Simulation summary

BiO6Pb2Ta [Fm-3m, #225] by SevenNet-l3i5 (machine-learned potential) => atomic volume 15.9 Å^3/atom
ordered In0.5Al0.5P [P-4m2, #115], same cell size and shape as InGaP2 by GGA-PBEsol => average nearest-neighbor distance 2.415 Å, mean distance between the aluminum site and the 4 closest atoms 2.379 Å
CdGeS3 [R3m], on the lattice of ZnGeS3 by PBE+D3(BJ) => average DOS within approximately ±0.2 eV of the Fermi level 0.434 states/eV per atom
PtTe4V [P-3m1, #164] by GGA-PBEsol => net magnetization 0.26 μB/atom
MnW [Cmmm, #65] by r²SCAN (remark: doubtful: it includes the strain energy of another functional's geometry) => ΔHf 0.22 eV/atom
Nb2O5Rb [Cmmm, #65], biaxially strained by -2.25% in the (001) plane, cell otherwise fixed by r²SCAN => calculated E_gap 0.00 eV
Ga3PSb2 [C222, #21] by DFT-LDA => atomic volume 24.8 Å^3/atom
ordered Mg0.25Zn0.75O [R3m, #160], -3% strain applied along the [1-100] axis by MACE-MPA-0+D3(BJ) (machine-learned potential) => atomic volume 12.0 Å^3/atom
LiPb [Fd-3m, #227] by GGA-PBE (remark: doubtful) => average electron speed at the Fermi level 6.274 10⁵ m/s
Y2O3 (yttrium(III) oxide) [P6/mmm, #191], P-62m symmetry prior to optimization by GGA-PBEsol (remark: without LO-TO splitting) => highest phonon wavenumber at q = 0 (without LO–TO splitting) 645 cm-1; vs experiment: Y2O3 (Ia-3): highest zone-centre phonon = 592 cm⁻¹ (powder, Raman)
Co6Eu12Sn [Im-3, #204] by PBE+U => maximum local spin moment 6.840 Bohr magnetons
willemite-II trisilicon tetranitride by MACE-MPA-0+D3(BJ) (machine-learned potential) => total-energy difference E − E_P31c 85.63 meV/atom
Au2Cu2SeTe [Amm2, #38] by GGA-PBE => atomic volume 22.7 Å^3/atom
GeSc2Te4, sheet, -2.4% equibiaxial in-plane strain by rev-vdW-DF2 (remark: doubtful) => work function 5.03 eV
W3Pd2Si4 [C2/m] by MACE-MPA-0 (machine-learned potential) => ΔHf -0.13 eV/atom
MoNbS6W [Cm, #8], biaxially strained by +2% in the (100) plane, cell otherwise fixed by optB86b-vdW => average DOS within approximately ±0.2 eV of the Fermi level 0.317 states/eV per atom
Co2FeAl [Fm-3m], +1.5% uniaxial strain along [001], other dimensions held by CHGNet 0.3.0 (machine-learned potential) => energy difference ΔE with respect to the unstrained lattice 1.462 meV/atom, uniaxial stress (+ tensile, − compressive) 2.710 GPa
Sr2TiPbO6 [P4/mmm] by r²SCAN => ΔHf -2.60 eV/atom
cubic sodium tantalum oxide, -3% strain applied along the [001] axis by GGA-PBE => lowest zone-center optical phonon frequency (negative if imaginary) -145.8 cm-1
CoMn2Rh [Fm-3m, #225] by GGA-PBEsol => atomic volume 12.3 Å^3/atom
CrO8V3 [Cmmm, #65], +0.5% equibiaxial strain in (001) by GGA-PBEsol => net magnetization 0.41 μB/atom
defect chalcopyrite HgAl2Se4 [I-4], -3% biaxial strain in the (110) plane by GGA-PBEsol (remark: without LO-TO splitting) => highest phonon wavenumber at q = 0 (without LO–TO splitting) 381 cm-1
Ge2SbScTe5 [P3m1, #156] by GGA-PBE (remark: doubtful: it includes the strain energy of another functional's geometry) => ΔHf -0.40 eV/atom
GeS2Se2Si [C2, #5], C2 ordering, 50% unlike pairs by optB88-vdW => CBM effective mass 0.50 mₑ
ClF6K2Pb [Fm-3m, #225], at 0.5 GPa by GGA-PBEsol => atomic volume 20.5 Å^3/atom
MoN (molybdenum mononitride) [P63mc, #186], relaxed at 10 GPa from wurtzite by r²SCAN => average DOS within approximately ±0.2 eV of the Fermi level 0.602 states/eV per atom
Hg8S3Se2Te3 [P4mm, #99] by SevenNet-0 (machine-learned potential) (remark: without LO-TO splitting) => highest phonon wavenumber at q = 0 (without LO–TO splitting) 263 cm-1
F6HgMnRb2 [I4/mmm, #139] by r²SCAN => net magnetization 0.00 μB/atom
C2Hf3N2V [P3m1, #156] by PET-OMAD-S (machine-learned potential) => incompressibility 236 GPa
CNNbTa [R3m, #160] by GGA-PBEsol => lattice constant a 3.127 Å, unit-cell parameter c 15.36 Å, theoretical density 11.49 g/cc, average nearest-neighbor distance 2.179 Å
CoIr [R-3m, #166] by GGA-PBEsol => atomic volume 12.4 Å^3/atom
BIn2OV4 [P-3m1, #164] by PET-OMat-S (machine-learned potential) (remark: doubtful: it relaxed to a cell whose proportions differ from the given one's by over 8%) => lowest zone-center optical phonon frequency (negative if imaginary) -270.6 cm-1